Compound; Symmetry; Case; Method; Remark; Highest-frequency Γ mode without LO–TO splitting [cm⁻¹]; lab value
Zn2CdPb; F-43m; -; PET-OMat-S (machine-learned potential); without LO-TO splitting; 84; -
TaVC2; P4/mmm; -; PET-OMat-S (machine-learned potential); without LO-TO splitting; 672; -
Ag3Ga4; I4/mmm; -; PET-OMAD-S (machine-learned potential); without LO-TO splitting; 159; -
B2 TaMo; -; under biaxial strain of +1.5% in the (111) plane, other dimensions fixed; EAM (force field); without LO-TO splitting; 171; -
anatase (titania); -; under biaxial strain of -3% in the (110) plane, other dimensions fixed; RPBE; without LO-TO splitting; 645; unstrained TiO2 (anatase, I41/amd): highest zone-centre phonon = 639 cm⁻¹ (powder, Raman)
Al3Cu; No. 139; -; PBEsol; without LO-TO splitting; 343; -
CuAu-ordered InGaSb2; P-4m2; -; PBE; without LO-TO splitting; 191; -
NbWSi; No. 189; -; PET-OMat-S (machine-learned potential); without LO-TO splitting; 463; -